DFT results

- AuAlPBr (R3m, No. 160): LDA (VWN) calculated band gap 0.00 eV
- MgVPI (P4/mmm): revPBE (remark: doubtful) density of states within about 0.4 eV of the Fermi level 0.619 states/eV per atom
- Al4HfTiO10 (Amm2): DFT (PBEsol) energy of formation -3.19 eV per atom
- silica (SiO2) (Ima2, No. 46): RPBE calculated smallest direct gap 5.934 eV [lab value: SiO2 (P42/mnm): optical gap = 8.75 eV (single crystal, 290 K, optical absorption threshold)]